With PBEsol, we obtain for K2HfBr6 (space group C2/m) (on the lattice of Tl2HfBr6) a calculated minimum direct band gap of 3.169 eV. Calculations on Bi4P2Se3 (space group P-3m1) with r²SCAN+D3(BJ) yield a calculated electronic band gap of 0.52 eV. Calculations on NbWCr$_2$ (space group Fm$\bar{3}$m) with LDA yield a density of states within about 0.2 eV of the Fermi energy of 0.617 states/eV per atom, an avg. Fermi velocity v$_F$ of 5.278 10⁵ m/s, a polycrystalline shear modulus in the Voigt-Reuss-Hill approximation of 107.3 GPa, a Hill-averaged Young's modulus of 285.1 GPa, an elastic constant C$_{11}$ of 497.8 GPa and an elastic constant C$_{12}$ of 164.8 GPa. With PET-MAD-S 1.6 (machine-learned potential), we obtain for CaMgZnAl (space group F$\bar{4}$3m) (pressurized to 4.5 GPa) a lowest zone-centre optic mode frequency (negative when imaginary) of 120.6 cm-1. With PET-OMAD-S (machine-learned potential), we obtain for Li$_2$MgHgSb$_2$ (space group P$\bar{4}$m2) an elastic constant C$_{44}$ of 22.87 GPa, a Poisson's ratio (Hill) of 0.278, a polycrystalline longitudinal elastic wave velocity v$_l$ of 3.409 km s⁻¹, an isotropic aggregate V$_S$ of 1.890 km s⁻¹ and an elastic Debye temperature θ$_D$ of 217.0 K. With AM05, we obtain for In$_5$AsSb$_4$ (space group R3m) (constrained to the Ga$_5$AsSb$_4$ lattice) a density of states within about 0.2 eV of the Fermi energy of 0.025 states/eV per atom. Calculations on CrRh (space group Pmma) (at 6 GPa) with PBEsol yield a mean atomic volume of 12.1 Å^3/atom. With PBEsol, we obtain for HfZr$_3$N$_4$ (space group Pm$\bar{3}$m) a bulk resistivity at room temperature of 10.9 micro-ohm cm. In experiments on ZnSe (F-43m), the band gap is 2.7 eV (p-type). Calculations on cubic zinc selenide (under uniaxial strain of +3% in the [001] direction) with GW (G0W0 from HSE06) yield a calculated electronic band gap of 2.82 eV. With WC, we obtain for ditungsten boride (space group I4/mcm) ((110) plane strained biaxially by -0.75%) a density of states within about 0.2 eV of the Fermi energy of 0.577 states/eV per atom. With r2SCAN, we obtain for CaAg3B (space group P-6m2) an E$_{form}$ of 0.28 eV/atom. Calculations on Rb$_2$I$_2$BrCl$_3$ (space group R3m) with r2SCAN yield an E$_{form}$ of -1.28 eV/atom. With LDA, we obtain for ZrWMo2 (space group Fm-3m) a density of states within about 0.2 eV of the Fermi energy of 0.722 states/eV per atom and an avg. Fermi velocity v$_F$ of 6.747 10⁵ m/s. Calculations on B3PAsSb (space group Cm) (+1.6% uniaxial strain along [100]) with PBEsol yield a mean atomic volume of 14.3 Å^3/atom. With r2SCAN, we obtain for Au2Al3 (space group P-3m1) a ρ × λ parallel to the c axis of 13.53 10⁻¹⁶ Ω m². Calculations on MgS$_2$ (space group Pnnm) with PBEsol yield a static dielectric constant ε$_0$ of 9.0. With r2SCAN, we obtain for Rh$_2$NiCu$_4$ (space group I4/mmm) a mean atomic volume of 13.4 Å^3/atom. Calculations on MgCdSe$_2$ (space group P4/mmm) with PBEsol yield an E$_{form}$ of -0.85 eV/atom. Calculations on Al$_4$P$_2$AsSb (space group Pmm2) with PBEsol yield an electron band mass of 0.27 m₀. With LDA, we obtain for CaPt$_3$B$_2$ (space group P6/mmm) a density of states within about 0.2 eV of the Fermi energy of 0.273 states/eV per atom. Calculations on molybdenum disilicide (space group Cmcm) with HSEsol yield a calculated electronic band gap of 0.00 eV. Calculations on Mo5Ru3 (space group Cmmm) (on the lattice of Ta5Ru3) with HSE06 yield a calculated electronic band gap of 0.00 eV. Experimentally, In2O3 (R-3c) at ambient pressure has a volume of 12.61 Å³/atom (diffraction). Calculations on In2O3 (space group P63/mmc) (at 6 GPa) with SevenNet-l3i5 (machine-learned potential) yield a mean atomic volume of 13.5 Å^3/atom. With HSE06+D3, we obtain for Hf$_3$Te$_2$SeH$_3$I$_3$ (space group Cm) a ρ of 7.932 g/cc, a mean NN distance of 2.482 Å, a unit-cell edge length a of 6.387 Å, a unit-cell parameter b of 11.06 Å, a unit cell dimension c of 7.722 Å and a β (conventional cell) of 105.9 degrees. With PBEsol, we obtain for spinel cadmium aluminate ([110]–[001] shear strain: +1.5%) a static dielectric constant ε$_0$ of 9.6. Experimentally, BaSn2 (P-3m1) has a volume of 34.65 Å³/atom (293 K, diffraction). Calculations on BaSn2 (space group P63/mmc) with TM yield a mean atomic volume of 34.7 Å^3/atom. With WC, we obtain for SnZrCl6 (space group R-3) a calculated minimum direct band gap of 2.413 eV. Calculations on Ti$_2$AuNiAl$_2$ (space group P$\bar{6}$m2) with PET-OMat-S (machine-learned potential) yield a lowest zone-centre optic mode frequency (negative when imaginary) of 66.28 cm-1. Calculations on TiTaCu (space group P4/nmm) with r2SCAN (remark: without LO-TO splitting) yield a highest-frequency Γ mode without LO–TO splitting of 258 cm-1. With r²SCAN+D3(BJ), we obtain for NbWSSe3 (space group P3m1) (at 2 GPa) a unit-cell edge length a of 3.316 Å, a unit cell dimension c of 12.47 Å, a ρ of 7.631 g/cc, a mean NN distance of 2.513 Å, a shortest center-to-vertex distance in the S coordination polyhedron of 2.426 Å and a d$_{max}$ from S to its first coordination shell of 2.426 Å. When AlNbO4 (C2/m) is measured, a = 12.156, b = 3.735, c = 6.489 Å (X-ray powder diffraction, on the paper's own axes). Calculations on monoclinic aluminum niobate (under uniaxial strain of +1.5% in the [010] direction) with r2SCAN yield a unit-cell edge length a of 12.07 Å, a unit-cell parameter b of 3.823 Å, a unit cell dimension c of 6.462 Å, a ρ of 4.298 g/cc, a mean NN distance of 1.861 Å and a d$_{max}$ from O to its first coordination shell of 2.167 Å. With HSE06, we obtain for ZrCo$_2$In (space group Immm) a magnetization M of 0.80 μ_B/atom.